Q: What does r2SCAN give for NbV5In2 [I4/mmm]?
A: The atomic volume is 15.8 Å3/atom.

Q: What does vdW-DF-cx give for RbK3Na2As2 [P3m1] (remark: doubtful: the gap is so narrow that the bands may be inverted)?
A: The harmonic average of the effective mass of holes over crystal directions is 0.840 m₀.

Task: estimate the r2SCAN result for Zr2RuSi2 [Immm, orthorhombic] (uniaxial [001] strain of +0.5%).
Answer: cell parameter a 3.832 Å, unit-cell edge length b 5.276 Å, lattice parameter c 8.297 Å, density 6.727 g cm⁻³, mean nearest-neighbor separation 2.564 Å and shortest Si nearest-neighbour distance 2.392 Å

Task: estimate the TASK result for SrMg2As2 [P-3m1, trigonal].
Answer: calculated band-gap energy 2.47 eV

Q: What does SevenNet-0+D3(BJ) (machine-learned potential) give for LiZrRuAs [F-43m, cubic]?
A: The formation energy is -0.50 eV atom⁻¹.

Q: What does r2SCAN give for coesite (SiO2) [C2/c] (+2.4% biaxial strain in the (100) plane)?
A: The static relative permittivity is 5.0.
Experiment gives unstrained SiO2 (amorphous, silica glass) a static permittivity of 3.8 (298 K).

Q: What does r2SCAN give for Be2HgSSe2 [Cmc2_1, orthorhombic]?
A: The cell parameter a is 11.27 Å, the unit-cell edge length b is 6.616 Å, the lattice parameter c is 6.265 Å, the density is 5.811 g cm⁻³ and the mean nearest-neighbor separation is 2.225 Å.

Task: estimate the HSE06+BSE result for Ca2Hf3O8 [C2/m, monoclinic].
Answer: binding energy of the first direct exciton 0.802 eV, energy of the lowest optically active exciton 5.236 eV and refractive index at λ = 589 nm from the Bethe–Salpeter equation 2.011

Task: estimate the LAK result for Li2HfF6 [P-31m, trigonal].
Answer: atomic volume 10.7 Å3/atom
Measurements on it find a volume of 11.06 Å³/atom (293 K, diffraction).

Q: What does PBEsol give for KHS [R3m, rhombohedral]?
A: The atomic volume is 22.1 Å3/atom.

Task: estimate the r2SCAN result for Mg3Zn2Ag3 [P-62m, hexagonal].
Answer: atomic volume 17.7 Å3/atom

Q: What does PBEsol give for TiAgGa [P4/nmm, tetragonal]?
A: The bulk modulus is 121 GPa.

Q: What does r2SCAN+D3(BJ) give for Ga2AlTe3 [C2/m] (-2.4% uniaxial strain along [010])?
A: The E_strain is 3.902 meV/atom and the uniaxial stress (+ tensile, − compressive) is -1.725 GPa.

Task: estimate the mBJ result for Ba2Sc2O5 [P4/mmm, tetragonal] (keeping the Ba2In2O5 lattice).
Answer: calculated band-gap energy 3.46 eV

Q: What does PBEsol give for CaAl2O4 [P2_1/m, monoclinic] (-1.6% biaxial strain parallel to (001))?
A: The E_strain is 6.649 meV/atom and the average in-plane normal stress (+ tensile, − compressive) is -6.611 GPa.

Q: What does r2SCAN give for NbRu7 [Cmm2, orthorhombic]?
A: The ρ(300 K) is 22.1 μΩ·cm.